Simulation summary

At the r²SCAN+U level, Cu8Pb3SrO8 (space group P-1, No. 2) (temperature: 300) shows a lattice thermal conductivity in its best direction at 300 K by the Boltzmann equation in r2SCAN+U of 1.74 W/(m K), a mean lattice thermal conductivity with one isotope of each element at 300 K by the Boltzmann equation in r2SCAN+U of 1.42 W/(m K), a share of the heat-carrying phonons' scattering that is by four-phonon collisions at 300 K by the Boltzmann equation in r2SCAN+U of 16.3 %, a free path beyond which half of the heat is carried at 300 K by the Boltzmann equation in r2SCAN+U of 19.9 nm, a lattice thermal conductivity along a at 300 K by the Boltzmann equation in r2SCAN+U of 1.38 W/(m K) and a lattice thermal conductivity along b at 300 K by the Boltzmann equation in r2SCAN+U of 1.39 W/(m K).

At the r²SCAN+U level, Cr2TiV2O10 (space group P21/c) (temperature: 300) (remark: without scattering by spins) shows a lattice thermal conductivity in its best direction at 300 K by the Boltzmann equation in r2SCAN+U of 14.87 W/(m K), a mean lattice thermal conductivity with one isotope of each element at 300 K by the Boltzmann equation in r2SCAN+U of 12.46 W/(m K), a lattice thermal conductivity along a at 300 K by the Boltzmann equation in r2SCAN+U of 14.87 W/(m K), a lattice thermal conductivity along b at 300 K by the Boltzmann equation in r2SCAN+U of 13.98 W/(m K) and a lattice thermal conductivity along c at 300 K by the Boltzmann equation in r2SCAN+U of 8.54 W/(m K).

At the r²SCAN+U level, neodymium dititanate (space group P21, No. 4) (temperature: 300) shows a lattice thermal conductivity in its best direction at 300 K by the Boltzmann equation in r2SCAN+U of 3.65 W/(m K), a mean lattice thermal conductivity with one isotope of each element at 300 K by the Boltzmann equation in r2SCAN+U of 2.97 W/(m K), a share of the heat-carrying phonons' scattering that is by four-phonon collisions at 300 K by the Boltzmann equation in r2SCAN+U of 5.8 %, a free path beyond which half of the heat is carried at 300 K by the Boltzmann equation in r2SCAN+U of 42.3 nm, a lattice thermal conductivity along a at 300 K by the Boltzmann equation in r2SCAN+U of 3.65 W/(m K) and a lattice thermal conductivity along b at 300 K by the Boltzmann equation in r2SCAN+U of 3.21 W/(m K).

According to r²SCAN+U, Ni14Mg15O32 (space group R32, No. 155) (temperature: 300) (remark: without scattering by spins) has a lattice thermal conductivity in its best direction at 300 K by the Boltzmann equation in r2SCAN+U of 10.04 W/(m K), a mean lattice thermal conductivity with one isotope of each element at 300 K by the Boltzmann equation in r2SCAN+U of 9.59 W/(m K), a lattice thermal conductivity along a at 300 K by the Boltzmann equation in r2SCAN+U of 9.25 W/(m K), a lattice thermal conductivity along b at 300 K by the Boltzmann equation in r2SCAN+U of 9.25 W/(m K) and a lattice thermal conductivity along c at 300 K by the Boltzmann equation in r2SCAN+U of 10.04 W/(m K).

According to r²SCAN+U, CuMgPt2O6 (space group Cmmm) (temperature: 300) (remark: without scattering by spins) has a lattice thermal conductivity in its best direction at 300 K by the Boltzmann equation in r2SCAN+U of 39.53 W/(m K), a mean lattice thermal conductivity with one isotope of each element at 300 K by the Boltzmann equation in r2SCAN+U of 27.11 W/(m K), a lattice thermal conductivity along a at 300 K by the Boltzmann equation in r2SCAN+U of 23.49 W/(m K), a lattice thermal conductivity along b at 300 K by the Boltzmann equation in r2SCAN+U of 17.19 W/(m K) and a lattice thermal conductivity along c at 300 K by the Boltzmann equation in r2SCAN+U of 39.53 W/(m K).

At the r²SCAN+U level, Co6CaO12 (space group C2/m, No. 12) (temperature: 300) (remark: without scattering by spins) shows a lattice thermal conductivity in its best direction at 300 K by the Boltzmann equation in r2SCAN+U of 46.48 W/(m K), a mean lattice thermal conductivity with one isotope of each element at 300 K by the Boltzmann equation in r2SCAN+U of 29.12 W/(m K), a lattice thermal conductivity along a at 300 K by the Boltzmann equation in r2SCAN+U of 4.54 W/(m K), a lattice thermal conductivity along b at 300 K by the Boltzmann equation in r2SCAN+U of 37.03 W/(m K) and a lattice thermal conductivity along c at 300 K by the Boltzmann equation in r2SCAN+U of 46.47 W/(m K).

According to r²SCAN+U, V2ThCaO8 (space group I-4, No. 82) (temperature: 300) has a lattice thermal conductivity in its best direction at 300 K by the Boltzmann equation in r2SCAN+U of 2.44 W/(m K), a mean lattice thermal conductivity with one isotope of each element at 300 K by the Boltzmann equation in r2SCAN+U of 2.32 W/(m K), a free path beyond which half of the heat is carried at 300 K by the Boltzmann equation in r2SCAN+U of 36.3 nm, a lattice thermal conductivity along a at 300 K by the Boltzmann equation in r2SCAN+U of 2.44 W/(m K), a lattice thermal conductivity along b at 300 K by the Boltzmann equation in r2SCAN+U of 2.44 W/(m K) and a lattice thermal conductivity along c at 300 K by the Boltzmann equation in r2SCAN+U of 2.09 W/(m K).

According to r²SCAN+U, GaTiSbO6 (space group P42nm) (temperature: 300) has a lattice thermal conductivity in its best direction at 300 K by the Boltzmann equation in r2SCAN+U of 16.49 W/(m K), a mean lattice thermal conductivity with one isotope of each element at 300 K by the Boltzmann equation in r2SCAN+U of 14.98 W/(m K), a share of the heat-carrying phonons' scattering that is by four-phonon collisions at 300 K by the Boltzmann equation in r2SCAN+U of 3.4 %, a free path beyond which half of the heat is carried at 300 K by the Boltzmann equation in r2SCAN+U of 55.5 nm, a lattice thermal conductivity along a at 300 K by the Boltzmann equation in r2SCAN+U of 13.98 W/(m K) and a lattice thermal conductivity along b at 300 K by the Boltzmann equation in r2SCAN+U of 13.98 W/(m K).

At the r²SCAN+U level, CoNi2KO6 (space group C2/m, No. 12) (temperature: 300) shows a lattice thermal conductivity in its best direction at 300 K by the Boltzmann equation in r2SCAN+U of 56.33 W/(m K), a mean lattice thermal conductivity with one isotope of each element at 300 K by the Boltzmann equation in r2SCAN+U of 38.79 W/(m K), a share of the heat-carrying phonons' scattering that is by four-phonon collisions at 300 K by the Boltzmann equation in r2SCAN+U of 9.4 %, a free path beyond which half of the heat is carried at 300 K by the Boltzmann equation in r2SCAN+U of 39.8 nm, a lattice thermal conductivity along a at 300 K by the Boltzmann equation in r2SCAN+U of 56.33 W/(m K) and a lattice thermal conductivity along b at 300 K by the Boltzmann equation in r2SCAN+U of 50.71 W/(m K).

At the r²SCAN+U level, VNa2O2F (space group C2/m, No. 12) (temperature: 300) (remark: without scattering by spins) shows a lattice thermal conductivity in its best direction at 300 K by the Boltzmann equation in r2SCAN+U of 10.27 W/(m K), a mean lattice thermal conductivity with one isotope of each element at 300 K by the Boltzmann equation in r2SCAN+U of 8.69 W/(m K), a lattice thermal conductivity along a at 300 K by the Boltzmann equation in r2SCAN+U of 10.27 W/(m K), a lattice thermal conductivity along b at 300 K by the Boltzmann equation in r2SCAN+U of 10.21 W/(m K) and a lattice thermal conductivity along c at 300 K by the Boltzmann equation in r2SCAN+U of 5.58 W/(m K).

According to r²SCAN+U, VMnAgO5 (space group Pbam, No. 55) (temperature: 300) (remark: without scattering by spins) has a lattice thermal conductivity in its best direction at 300 K by the Boltzmann equation in r2SCAN+U of 4.27 W/(m K), a mean lattice thermal conductivity with one isotope of each element at 300 K by the Boltzmann equation in r2SCAN+U of 3.35 W/(m K), a lattice thermal conductivity along a at 300 K by the Boltzmann equation in r2SCAN+U of 2.66 W/(m K), a lattice thermal conductivity along b at 300 K by the Boltzmann equation in r2SCAN+U of 4.27 W/(m K) and a lattice thermal conductivity along c at 300 K by the Boltzmann equation in r2SCAN+U of 3.04 W/(m K).

At the r²SCAN+U level, Ba3WO6 (space group P21/c) (temperature: 300) shows a lattice thermal conductivity in its best direction at 300 K by the Boltzmann equation in r2SCAN+U of 0.96 W/(m K), a mean lattice thermal conductivity with one isotope of each element at 300 K by the Boltzmann equation in r2SCAN+U of 0.81 W/(m K), a share of the heat-carrying phonons' scattering that is by four-phonon collisions at 300 K by the Boltzmann equation in r2SCAN+U of 15.4 %, a free path beyond which half of the heat is carried at 300 K by the Boltzmann equation in r2SCAN+U of 1.9 nm, a lattice thermal conductivity along a at 300 K by the Boltzmann equation in r2SCAN+U of 0.72 W/(m K) and a lattice thermal conductivity along b at 300 K by the Boltzmann equation in r2SCAN+U of 0.96 W/(m K).

According to r²SCAN+U, V6Si2O13 (space group P-1) (temperature: 300) (remark: without scattering by spins) has a lattice thermal conductivity in its best direction at 300 K by the Boltzmann equation in r2SCAN+U of 18.86 W/(m K), a mean lattice thermal conductivity with one isotope of each element at 300 K by the Boltzmann equation in r2SCAN+U of 15.33 W/(m K), a lattice thermal conductivity along a at 300 K by the Boltzmann equation in r2SCAN+U of 18.78 W/(m K), a lattice thermal conductivity along b at 300 K by the Boltzmann equation in r2SCAN+U of 18.45 W/(m K) and a lattice thermal conductivity along c at 300 K by the Boltzmann equation in r2SCAN+U of 9.65 W/(m K).

According to r²SCAN+U+rVV10, MnV3Cl8 (space group P-3m1) (temperature: 300) (remark: without scattering by spins) has a lattice thermal conductivity in its best direction at 300 K by the Boltzmann equation in r2SCAN+U of 9.43 W/(m K), a mean lattice thermal conductivity with one isotope of each element at 300 K by the Boltzmann equation in r2SCAN+U of 6.79 W/(m K), a lattice thermal conductivity along a at 300 K by the Boltzmann equation in r2SCAN+U of 9.43 W/(m K), a lattice thermal conductivity along b at 300 K by the Boltzmann equation in r2SCAN+U of 9.43 W/(m K) and a lattice thermal conductivity along c at 300 K by the Boltzmann equation in r2SCAN+U of 1.25 W/(m K).

At the r²SCAN+U level, Ni2PtGeO6 (space group R3) (temperature: 300) (remark: without scattering by spins) shows a lattice thermal conductivity in its best direction at 300 K by the Boltzmann equation in r2SCAN+U of 20.56 W/(m K), a mean lattice thermal conductivity with one isotope of each element at 300 K by the Boltzmann equation in r2SCAN+U of 20.74 W/(m K), a lattice thermal conductivity along a at 300 K by the Boltzmann equation in r2SCAN+U of 20.56 W/(m K), a lattice thermal conductivity along b at 300 K by the Boltzmann equation in r2SCAN+U of 20.56 W/(m K) and a lattice thermal conductivity along c at 300 K by the Boltzmann equation in r2SCAN+U of 20.19 W/(m K).

At the r²SCAN+U level, PtVO4 (space group Cmmm) (temperature: 300) (remark: without scattering by spins) shows a lattice thermal conductivity in its best direction at 300 K by the Boltzmann equation in r2SCAN+U of 78.54 W/(m K), a mean lattice thermal conductivity with one isotope of each element at 300 K by the Boltzmann equation in r2SCAN+U of 49.90 W/(m K), a lattice thermal conductivity along a at 300 K by the Boltzmann equation in r2SCAN+U of 33.84 W/(m K), a lattice thermal conductivity along b at 300 K by the Boltzmann equation in r2SCAN+U of 36.25 W/(m K) and a lattice thermal conductivity along c at 300 K by the Boltzmann equation in r2SCAN+U of 78.54 W/(m K).

According to r²SCAN+U, K2Cu3(SeO3)4 (space group P-1) (temperature: 300) (remark: without scattering by spins) has a lattice thermal conductivity in its best direction at 300 K by the Boltzmann equation in r2SCAN+U of 1.65 W/(m K), a mean lattice thermal conductivity with one isotope of each element at 300 K by the Boltzmann equation in r2SCAN+U of 1.04 W/(m K), a lattice thermal conductivity along a at 300 K by the Boltzmann equation in r2SCAN+U of 1.65 W/(m K), a lattice thermal conductivity along b at 300 K by the Boltzmann equation in r2SCAN+U of 0.64 W/(m K) and a lattice thermal conductivity along c at 300 K by the Boltzmann equation in r2SCAN+U of 0.92 W/(m K).

According to r²SCAN+U, FeF4 (space group R-3c) (temperature: 300) (remark: without scattering by spins) has a lattice thermal conductivity in its best direction at 300 K by the Boltzmann equation in r2SCAN+U of 2.85 W/(m K), a mean lattice thermal conductivity with one isotope of each element at 300 K by the Boltzmann equation in r2SCAN+U of 2.23 W/(m K), a lattice thermal conductivity along a at 300 K by the Boltzmann equation in r2SCAN+U of 1.92 W/(m K), a lattice thermal conductivity along b at 300 K by the Boltzmann equation in r2SCAN+U of 1.92 W/(m K) and a lattice thermal conductivity along c at 300 K by the Boltzmann equation in r2SCAN+U of 2.85 W/(m K).

At the r²SCAN+U level, TaCuO3 (space group R-3c, No. 167) (temperature: 300) shows a lattice thermal conductivity in its best direction at 300 K by the Boltzmann equation in r2SCAN+U of 6.69 W/(m K), a mean lattice thermal conductivity with one isotope of each element at 300 K by the Boltzmann equation in r2SCAN+U of 5.95 W/(m K), a share of the heat-carrying phonons' scattering that is by four-phonon collisions at 300 K by the Boltzmann equation in r2SCAN+U of 18.0 %, a free path beyond which half of the heat is carried at 300 K by the Boltzmann equation in r2SCAN+U of 10.5 nm, a lattice thermal conductivity along a at 300 K by the Boltzmann equation in r2SCAN+U of 5.54 W/(m K) and a lattice thermal conductivity along b at 300 K by the Boltzmann equation in r2SCAN+U of 5.54 W/(m K).

At the r²SCAN+U level, Mn2Ni3Mg6O12 (space group C2, No. 5) (temperature: 300) (remark: without scattering by spins) shows a lattice thermal conductivity in its best direction at 300 K by the Boltzmann equation in r2SCAN+U of 10.02 W/(m K), a mean lattice thermal conductivity with one isotope of each element at 300 K by the Boltzmann equation in r2SCAN+U of 9.79 W/(m K), a lattice thermal conductivity along a at 300 K by the Boltzmann equation in r2SCAN+U of 9.35 W/(m K), a lattice thermal conductivity along b at 300 K by the Boltzmann equation in r2SCAN+U of 10.02 W/(m K) and a lattice thermal conductivity along c at 300 K by the Boltzmann equation in r2SCAN+U of 9.67 W/(m K).

At the r²SCAN+U level, Cs3NiO4 (space group P-1, No. 2) (temperature: 300) (remark: without scattering by spins) shows a lattice thermal conductivity in its best direction at 300 K by the Boltzmann equation in r2SCAN+U of 4.17 W/(m K), a mean lattice thermal conductivity with one isotope of each element at 300 K by the Boltzmann equation in r2SCAN+U of 1.97 W/(m K), a lattice thermal conductivity along a at 300 K by the Boltzmann equation in r2SCAN+U of 4.17 W/(m K), a lattice thermal conductivity along b at 300 K by the Boltzmann equation in r2SCAN+U of 0.71 W/(m K) and a lattice thermal conductivity along c at 300 K by the Boltzmann equation in r2SCAN+U of 0.69 W/(m K).

At the r²SCAN+U level, Ni2(AsO4)F (space group Cc) (temperature: 300) (remark: without scattering by spins) shows a lattice thermal conductivity in its best direction at 300 K by the Boltzmann equation in r2SCAN+U of 4.81 W/(m K), a mean lattice thermal conductivity with one isotope of each element at 300 K by the Boltzmann equation in r2SCAN+U of 4.56 W/(m K), a lattice thermal conductivity along a at 300 K by the Boltzmann equation in r2SCAN+U of 4.22 W/(m K), a lattice thermal conductivity along b at 300 K by the Boltzmann equation in r2SCAN+U of 4.79 W/(m K) and a lattice thermal conductivity along c at 300 K by the Boltzmann equation in r2SCAN+U of 4.31 W/(m K).

According to r²SCAN+U, Ni5Ba6O15 (space group R32, No. 155) (temperature: 300) (remark: without scattering by spins) has a lattice thermal conductivity in its best direction at 300 K by the Boltzmann equation in r2SCAN+U of 2.55 W/(m K), a mean lattice thermal conductivity with one isotope of each element at 300 K by the Boltzmann equation in r2SCAN+U of 2.14 W/(m K), a lattice thermal conductivity along a at 300 K by the Boltzmann equation in r2SCAN+U of 1.92 W/(m K), a lattice thermal conductivity along b at 300 K by the Boltzmann equation in r2SCAN+U of 1.92 W/(m K) and a lattice thermal conductivity along c at 300 K by the Boltzmann equation in r2SCAN+U of 2.55 W/(m K).

According to r²SCAN+U, Cu3BaO4 (space group Cmmm, No. 65) (temperature: 300) (remark: without scattering by spins) has a lattice thermal conductivity in its best direction at 300 K by the Boltzmann equation in r2SCAN+U of 7.11 W/(m K), a mean lattice thermal conductivity with one isotope of each element at 300 K by the Boltzmann equation in r2SCAN+U of 5.66 W/(m K), a lattice thermal conductivity along a at 300 K by the Boltzmann equation in r2SCAN+U of 6.80 W/(m K), a lattice thermal conductivity along b at 300 K by the Boltzmann equation in r2SCAN+U of 7.11 W/(m K) and a lattice thermal conductivity along c at 300 K by the Boltzmann equation in r2SCAN+U of 2.95 W/(m K).

According to r²SCAN+U, Zn2W3O8 (space group P63mc) (temperature: 300, grain: 50) has a lattice thermal conductivity in its best direction at 300 K by the Boltzmann equation in r2SCAN+U of 14.19 W/(m K), a mean lattice thermal conductivity with one isotope of each element at 300 K by the Boltzmann equation in r2SCAN+U of 11.90 W/(m K), a share of the heat-carrying phonons' scattering that is by four-phonon collisions at 300 K by the Boltzmann equation in r2SCAN+U of 4.3 %, a free path beyond which half of the heat is carried at 300 K by the Boltzmann equation in r2SCAN+U of 85.6 nm, a lattice thermal conductivity along a at 300 K by the Boltzmann equation in r2SCAN+U of 14.19 W/(m K) and a lattice thermal conductivity along b at 300 K by the Boltzmann equation in r2SCAN+U of 14.19 W/(m K).

At the r²SCAN+U level, Ta4Cu2O11 (space group C2/c, No. 15) (temperature: 300) shows a lattice thermal conductivity in its best direction at 300 K by the Boltzmann equation in r2SCAN+U of 2.94 W/(m K), a mean lattice thermal conductivity with one isotope of each element at 300 K by the Boltzmann equation in r2SCAN+U of 2.11 W/(m K), a share of the heat-carrying phonons' scattering that is by four-phonon collisions at 300 K by the Boltzmann equation in r2SCAN+U of 17.4 %, a free path beyond which half of the heat is carried at 300 K by the Boltzmann equation in r2SCAN+U of 4.2 nm, a lattice thermal conductivity along a at 300 K by the Boltzmann equation in r2SCAN+U of 1.89 W/(m K) and a lattice thermal conductivity along b at 300 K by the Boltzmann equation in r2SCAN+U of 1.55 W/(m K).

According to r²SCAN+U, delafossite copper scandium oxide (space group R-3m, No. 166) (temperature: 300, grain: 20) has a lattice thermal conductivity in its best direction at 300 K by the Boltzmann equation in r2SCAN+U of 31.55 W/(m K), a mean lattice thermal conductivity with one isotope of each element at 300 K by the Boltzmann equation in r2SCAN+U of 24.28 W/(m K), a share of the heat-carrying phonons' scattering that is by four-phonon collisions at 300 K by the Boltzmann equation in r2SCAN+U of 19.3 %, a free path beyond which half of the heat is carried at 300 K by the Boltzmann equation in r2SCAN+U of 58.9 nm, a lattice thermal conductivity along a at 300 K by the Boltzmann equation in r2SCAN+U of 19.96 W/(m K) and a lattice thermal conductivity along b at 300 K by the Boltzmann equation in r2SCAN+U of 19.96 W/(m K).

At the r²SCAN+U level, 2H delafossite copper(I) chromite (temperature: 300) (remark: without scattering by spins) shows a lattice thermal conductivity in its best direction at 300 K by the Boltzmann equation in r2SCAN+U of 78.24 W/(m K), a mean lattice thermal conductivity with one isotope of each element at 300 K by the Boltzmann equation in r2SCAN+U of 69.54 W/(m K), a lattice thermal conductivity along a at 300 K by the Boltzmann equation in r2SCAN+U of 62.06 W/(m K), a lattice thermal conductivity along b at 300 K by the Boltzmann equation in r2SCAN+U of 62.06 W/(m K) and a lattice thermal conductivity along c at 300 K by the Boltzmann equation in r2SCAN+U of 78.24 W/(m K). Experimentally, CuCrO2 (R-3m) has a thermal conductivity of 5.5 W/(m K) (polycrystal, 300 K).

At the r²SCAN+U level, dinickel trioxide (space group P2/m, No. 10) (temperature: 300) (remark: without scattering by spins) shows a lattice thermal conductivity in its best direction at 300 K by the Boltzmann equation in r2SCAN+U of 41.93 W/(m K), a mean lattice thermal conductivity with one isotope of each element at 300 K by the Boltzmann equation in r2SCAN+U of 21.75 W/(m K), a lattice thermal conductivity along a at 300 K by the Boltzmann equation in r2SCAN+U of 9.24 W/(m K), a lattice thermal conductivity along b at 300 K by the Boltzmann equation in r2SCAN+U of 41.93 W/(m K) and a lattice thermal conductivity along c at 300 K by the Boltzmann equation in r2SCAN+U of 9.23 W/(m K).

According to r²SCAN+U+rVV10, AlGaNiO4 (space group Imma, No. 74) (temperature: 300) (remark: without scattering by spins) has a lattice thermal conductivity in its best direction at 300 K by the Boltzmann equation in r2SCAN+U of 42.48 W/(m K), a mean lattice thermal conductivity with one isotope of each element at 300 K by the Boltzmann equation in r2SCAN+U of 42.60 W/(m K), a lattice thermal conductivity along a at 300 K by the Boltzmann equation in r2SCAN+U of 42.48 W/(m K), a lattice thermal conductivity along b at 300 K by the Boltzmann equation in r2SCAN+U of 40.25 W/(m K) and a lattice thermal conductivity along c at 300 K by the Boltzmann equation in r2SCAN+U of 42.21 W/(m K).

According to r²SCAN+U, MgMnVF6 (space group P42nm) (temperature: 300) (remark: without scattering by spins) has a lattice thermal conductivity in its best direction at 300 K by the Boltzmann equation in r2SCAN+U of 8.76 W/(m K), a mean lattice thermal conductivity with one isotope of each element at 300 K by the Boltzmann equation in r2SCAN+U of 7.81 W/(m K), a lattice thermal conductivity along a at 300 K by the Boltzmann equation in r2SCAN+U of 7.27 W/(m K), a lattice thermal conductivity along b at 300 K by the Boltzmann equation in r2SCAN+U of 7.27 W/(m K) and a lattice thermal conductivity along c at 300 K by the Boltzmann equation in r2SCAN+U of 8.76 W/(m K).

At the r²SCAN+U level, ReNiAgCaO6 (space group P21, No. 4) (temperature: 300) (remark: without scattering by spins) shows a lattice thermal conductivity in its best direction at 300 K by the Boltzmann equation in r2SCAN+U of 3.08 W/(m K), a mean lattice thermal conductivity with one isotope of each element at 300 K by the Boltzmann equation in r2SCAN+U of 2.89 W/(m K), a lattice thermal conductivity along a at 300 K by the Boltzmann equation in r2SCAN+U of 3.08 W/(m K), a lattice thermal conductivity along b at 300 K by the Boltzmann equation in r2SCAN+U of 2.91 W/(m K) and a lattice thermal conductivity along c at 300 K by the Boltzmann equation in r2SCAN+U of 2.66 W/(m K).